Computed values

Te2 Ti1 (No. 227) by HSE06 -> volume 28 Å³/atom; vs observed: Te2 Ti1 (P-3m1): volume = 26.76 Å³/atom (diffraction)